r2SCAN+rVV10 run on InGe2P [Pmn21], (122) surface plane finished: surface energy per unit area = 1.02 J m⁻²
r²SCAN run on Bi2TeSe2 [P-3m1] finished: shear modulus μ = 12 GPa, Young modulus = 31 GPa
r²SCAN run on GaMo4Se4S4 [F-43m] finished: ΔEf = -0.84 eV/atom
r2SCAN+rVV10 run on Li3PbBi3ZnCl16 [P-4] finished: bulk modulus K = 39 GPa
r2SCAN+rVV10 run on ordered Hg0.5Cd0.5Te [P-4m2] finished: shear modulus μ = 13 GPa, Young modulus = 36 GPa
HSE run on Sr3TeO6 [P-1] finished: volume per atom = 14.6 A^3/atom
r²SCAN run on K2NaTlZn6O8 [P21] finished: computed VBM–CBM gap = 2.46 eV
r²SCAN run on Sc7Al [P-6m2] finished: mass density = 3.01 g/cc, ΔE vs. competing phases = 85 meV/atom, E_coh = 4.04 eV/atom, Fermi-level density of states = 1.37 per eV per atom
r²SCAN run on Ti2Mo3CrC6 [P-6m2] finished: magnetization M = 0.00 μ_B/atom
r2SCAN+U run on NaCr(SeO3)2 [P3], (11-22) surface plane finished: surface energy per unit area = 0.57 J m⁻²
r2SCAN+U run on NiTe2O5 [C2/c] finished: computed VBM–CBM gap = 2.74 eV
HSE run on TlInS2 [P63/mmc] finished: computed smallest direct gap = 1.92 eV; vs expt.: TlInS2 (monoclinic layered, C2/c): smallest direct gap 2.28 eV (300 K, optical measurements)
r²SCAN run on ordered Mg0.25Cd0.5Zn0.25Sb [Pc], temperature: 300 finished: lattice thermal conductivity κL in the c direction at 300 K from the phonon BTE with the r2SCAN functional = 1.35 W/(m·K)
HSE run on Ta2Fe4GaAl [P4/mmm] finished: computed smallest direct gap = 1.78 eV, computed band-gap energy (incl. SOC) = 1.56 eV
a calculation of effective masses (r2SCAN on HSE06+D3's structure, without spin-orbit coupling) run on NaLiTe [P4/nmm] finished: m*_DOS,e = 0.47 mₑ, density of states effective mass of holes mdh = 3.16 mₑ, direction-averaged hole mass = 1.36 mₑ, minimum interband spacing to the next-higher band over near-edge electron states = 0.00 eV, lightest principal electron mass = 0.39 mₑ, effective electron mass mn* in the direction of largest mass = 0.59 mₑ
r²SCAN run on SnGe2O6 [C2/c] finished: mass density = 5.00 g/cc, ΔE vs. competing phases = 78 meV/atom, E_coh = 4.88 eV/atom
r2SCAN+rVV10 run on C [Immm] finished: ΔEf = 0.43 eV/atom; vs expt.: C (diamond, Fd-3m): formation enthalpy 1.9 kJ/mol
G₀W₀@r2SCAN (with r2SCAN's spin-orbit coupling added) run on κ-gallium(III) oxide finished: minimum vertical band gap from one-shot GW with spin-orbit coupling = 4.96 eV, computed direct QP gap minus fundamental QP gap (G_0W_0, SOC included) = 0.00 eV
r2SCAN+DMFT at 600 K with a fixed double counting, paramagnetic, with an assumed rate for phonons run on L21 Fe2TiSb, double counting: fixed, bands: r2scan, kelvin: 600 finished: electrical resistivity at 600 K from dynamical mean-field theory = 405 μΩ cm
r²SCAN run on ordered SnSe0.5S0.5 [Pmn21], (021) surface plane finished: surface energy per unit area = 0.23 J m⁻²
r2SCANh run on Lu2Sc2Te3Se2S2 [P-1] finished: volume per atom = 26.8 A^3/atom
r²SCAN run on Ho5Si3C [P63/mcm] finished: volume per atom = 21.6 A^3/atom
HSE run on CaAg2GeTe4 [I-42m] finished: computed VBM–CBM gap = 1.41 eV
r2SCAN+rVV10 run on HgIn2Te2 [P21/m] finished: volume per atom = 30.1 A^3/atom
r2SCAN+rVV10 run on rock-salt germanium telluride, (100) surface plane finished: surface energy per unit area = 0.36 J m⁻²
r2SCAN+rVV10 run on Cs4Pd [Cmcm] finished: mass density = 2.73 g/cc, ΔE vs. competing phases = 36 meV/atom, E_coh = 1.48 eV/atom, Fermi-level density of states = 0.66 per eV per atom
r2SCAN+rVV10 run on TaCl3 [P-62m] finished: volume per atom = 24.4 A^3/atom; vs expt.: TaCl3 (Fd-3m): volume 41.17 Å³/atom (diffraction)
r²SCAN run on FeCoB2 [Pmmn] finished: proportion of the positive part of the thermal expansion coefficient α at 300 K cancelled by phonons with Grüneisen parameter γ < 0, from the r2SCAN functional = 0.00 %, fully quasi-harmonic mean linear thermal expansivity at T = 300 K computed with r2SCAN = 7.6 ×10⁻⁶ K⁻¹
HSE run on LiAlSiTe4 [I-4] finished: computed VBM–CBM gap = 2.06 eV
HSE run on YAl3C3 [P63/mmc] finished: computed smallest direct gap = 1.71 eV, mass density = 3.93 g/cc, ΔE vs. competing phases = -85 meV/atom
r2SCANh run on BaAcGaTiO6 [F-43m] finished: volume per atom = 12.4 A^3/atom
r²SCAN run on Li4Al2Ti5Nb4O25 [P1] (remark: without LO-TO splitting) finished: highest optical phonon frequency at Γ = 1003 cm⁻¹